{"compound": "SnO2", "space_group": "I4/m, no. 87", "method": "rigid-ion Morse (force field)", "average volume per atom [Å3/atom]": 15.1, "expt.": "SnO2 (P42/mnm): volume = 11.91 Å³/atom (diffraction)"}